Computed values

We ran r²SCAN+rVV10 on TiCoNi₂Sb₄ [P2/m] and found that its atomic volume is 18.1 A^3/atom.
When BaAg [Pm3̄m] is calculated with r2SCAN, the atomic volume is 34.0 A^3/atom. When BaAg (Pnma) is measured, the volume is 35.86 Å³/atom (diffraction).
When MgAl₂GeO₆ [P2₁/c] is calculated with r2SCAN, the atomic volume is 10.0 A^3/atom.
When Pa₂SiC₂ [I4/mmm] is calculated with PBEsol, the atomic volume is 15.0 A^3/atom.
When ZrMoGa₃ [P6₂22] is calculated with r2SCAN, the atomic volume is 16.7 A^3/atom.
We ran optB86b-vdW on As₄Se₃S₃ [P31m] and found that its atomic volume is 25.6 A^3/atom.
When Al₂TaO₅ [P3] is calculated with r2SCAN, the atomic volume is 9.8 A^3/atom.
When Gd16O23 [P1] is calculated with r2SCAN, the atomic volume is 16.2 A^3/atom.
When VSb₂Se₇ [P1̄] is calculated with r²SCAN+rVV10, the atomic volume is 26.1 A^3/atom.
When copper pyrovanadate [Fdd2] is calculated with r²SCANh, the atomic volume is 12.7 A^3/atom. Measurements on it find a volume of 12.71 Å³/atom (diffraction).
When CuRuO4 [P21/c] is calculated with r²SCAN+rVV10, the atomic volume is 10.0 A^3/atom.
When Hg₃BeS₄ [P2/c] is calculated with r²SCAN+rVV10, the atomic volume is 21.6 A^3/atom.
We ran r²SCAN+U on AlCr₄SiS₈ [P2₁] and found that its atomic volume is 19.3 A^3/atom.
When K₃Na(SeS)(CO₃) [P1] is calculated with r2SCAN, the atomic volume is 20.8 A^3/atom.
When Au₄S [Pm] is calculated with r²SCAN+rVV10, the atomic volume is 19.7 A^3/atom.
We ran r²SCAN+rVV10 on SnRu2Se4 [P1] and found that its atomic volume is 19.4 A^3/atom.
When Bi₃GaTe₆ [C2/m] is calculated with r²SCAN+rVV10, the atomic volume is 34.6 A^3/atom.
When ZnFeO₂ [Cm] is calculated with r²SCAN+U, the atomic volume is 12.1 A^3/atom.
When Sn₂GeO₄ [P1̄] is calculated with r²SCAN+rVV10, the atomic volume is 15.1 A^3/atom.
When Tb4FeNi3C3 [Ama2] is calculated with r2SCAN, the atomic volume is 16.3 A^3/atom.
When DyMn₂Si₂ [I4/mmm] is calculated with r2SCAN, the atomic volume is 15.7 A^3/atom.
We ran r2SCAN on La₄Fe₆O₁₅ [Cm] and found that its atomic volume is 13.6 A^3/atom.
When Fe₃(PO₄)(OH)₆·6H₂O [P1] is calculated with r²SCAN+U+rVV10, the atomic volume is 8.1 A^3/atom.
When SrGaSn₅ [C2/m] is calculated with r2SCAN, the atomic volume is 31.3 A^3/atom.
We ran r²SCAN+rVV10 on LaCuSiTe4 [Cmm2] and found that its atomic volume is 30.5 A^3/atom.
When SrRu₂Te₅ [P2₁/c] is calculated with r2SCAN, the atomic volume is 27.4 A^3/atom.
When Rb₅K₄Pt₂C₄I₅ [C2/m] is calculated with rev-vdW-DF2, the atomic volume is 37.1 A^3/atom.
We ran r2SCAN on YIn₂N₃ [Pnma] and found that its atomic volume is 16.1 A^3/atom.
We ran r²SCAN+rVV10 on K₄Cu₂(O₂)(OH)₆·10H₂O [P1̄] and found that its atomic volume is 10.0 A^3/atom.
We ran r2SCAN on tellurium trioxide [Fd3̄m] and found that its atomic volume is 15.6 A^3/atom. In the lab, TeO3 (R-3c) shows a volume of 11.27 Å³/atom (diffraction).
When Sr3NiZn2Sb4 [Cm] is calculated with r2SCAN, the atomic volume is 27.2 A^3/atom.
We ran r²SCAN+rVV10 on Y₃BiO₆ [R3̄] and found that its atomic volume is 15.4 A^3/atom.